Computed values

| Crystal | Space group | System | Method | Remark | Cell volume per atom [A^3/atom] | observed |
|---|---|---|---|---|---|---|
| MgScAl6 | P4/mmm, #123 | -1% biaxial strain in the (001) plane | rev-vdW-DF2 | - | 17 | - |
| PbAt2 | P6_3mc, #186 | - | rev-vdW-DF2 | - | 45 | - |
| Fe4Ti3Si | Im-3m | - | PET-OMat-S (machine-learned potential) | - | 12 | - |
| Li2Ga2SiS6 | Cc | - | SevenNet-0 (machine-learned potential) | - | 22 | - |
| Ca2AlBiO6 | R3, #146 | - | DFT (PBEsol) | - | 12 | - |
| zinc-blende GaN | F-43m | - | Tersoff (force field) | - | 11 | GaN (P63mc): volume = 11.52 Å³/atom (diffraction) |
| YCuO3 | R-3c | - | r2SCAN meta-GGA | - | 11 | - |
| Pb2SeS3 | Fmm2, #42 | - | PET-MAD-S 1.6 (machine-learned potential) | - | 25 | - |
| Cr3Ti4 | I4/mmm, #139 | - | DFT (PBEsol) | - | 14 | - |
| cubic Laves phase NpOs2 | - | - | DFT (PBEsol) | - | 17 | volume = 17.78 Å³/atom (diffraction) |
| Rb2CrV4O13 | C2 | - | PBE+U | - | 18 | - |
| Co2NiGe | P4/mmm | - | HSEsol | doubtful | 12 | - |